Calculated properties

Compound	Space group	Functional	Volume [Å³/atom]	observed
orthorhombic distrontium cuprate (Sr$_{2}$CuO$_{3}$)	Immm	PET-OMat-S (machine-learned potential)	14.9	volume = 14.54 Å³/atom (diffraction)